| compound | space group | system | theory | remark | result | measured |
|---|---|---|---|---|---|---|
| chalcopyrite MgSnSb$_{2}$ | - | - | PET-OMAD-S (machine-learned potential) | without LO-TO splitting | ω$_{max}$(Γ) 253 1/cm | - |
| Ba$_{2}$AlO$_{3}$Br | P4/nmm | - | HSE06 hybrid DFT | doubtful: it includes the strain energy of another functional's geometry | ΔH$_{f}$ -2.76 eV/atom | - |
| AlB$_{2}$N$_{2}$P | P3m1 | - | vdW-DF3-opt2 | - | ΔH$_{f}$ -0.57 eV/atom | - |
| Rh3Ni | P-6m2 | - | GGA-PBEsol | not the ground state; doubtful | orientationally averaged ρλ figure of merit 4.650 10⁻¹⁶ Ω m²; resistivity–mean free path product in the basal plane 4.874 10⁻¹⁶ Ω m²; ρλ along the c-axis 4.258 10⁻¹⁶ Ω m²; polycrystalline Poisson's ratio ν (Hill average) 0.330; longitudinal sound velocity v$_{l}$ (polycrystalline) 5.930 km s⁻¹; transverse elastic wave velocity in the polycrystal 2.988 km s⁻¹ | - |
| Sn$_{5}$PbS$_{2}$Se$_{4}$ | C2/m | - | r2SCAN meta-GGA | - | ΔH$_{f}$ -0.44 eV/atom | - |
| BeHgS$_{2}$ | Pmc2$_{1}$ | - | r2SCAN+D4 | - | volume per atom 19.2 Å^3/atom | - |
| Zn$_{5}$Se$_{4}$Te | C2/m | - | GGA-PBEsol | - | volume per atom 19.3 Å^3/atom | - |
| GeSb$_{4}$Se$_{7}$ | P$\bar{3}$m1 | +1.5% shear strain between [1-100] and [0001] | DFT-LDA | doubtful: the k-points may have missed a band edge, or a crossing of bands | theoretical bandgap 0.34 eV | - |
| hexagonal MoTe$_{2}$ | - | -1.5% uniaxial strain along [1-100], other dimensions held | HSE06 hybrid DFT | - | theoretical bandgap 1.19 eV | unstrained MoTe2 (2H hexagonal, P63/mmc): band gap = 0.83 eV |
| CsRb2InBr3Cl | Pm | - | r2SCAN meta-GGA | without LO-TO splitting | ω$_{max}$(Γ) 136 1/cm | - |
| Ta3AlC2 | P63/mmc | +1.5% uniaxial strain along [1-100] | r2SCAN meta-GGA | - | average strain perpendicular to the loading direction -0.347 % | - |
| LiCu3 | Pmm2 | on the lattice of PdCu3 | GGA-PBEsol | - | λ$_{e}$-ph 0.252; electronic mean free path ℓ at 300 K 17.66 nm | - |
| LiSiNO | Pmmn | on the lattice of LiTiNO | G0W0+BSE | - | binding energy of the first direct exciton 0.544 eV; BSE refractive index at 589 nm 2.079 | - |
| Fe$_{3}$PbGe$_{2}$ | P$\bar{6}$m2 | on the lattice of Fe3Sn2Pb | GGA-PBEsol | without LO-TO splitting | ω$_{max}$(Γ) 226 1/cm | - |
| Rb$_{4}$IBr$_{3}$F$_{4}$ | Amm2 | - | HSE06 hybrid DFT | - | average bond length from I to its 2 closest atoms 2.466 Å | - |
| MgGa2Se2Te2 | C2 | +1% biaxial strain in the (100) plane | MACE-MPA-0 (machine-learned potential) | - | volume per atom 30.2 Å^3/atom | - |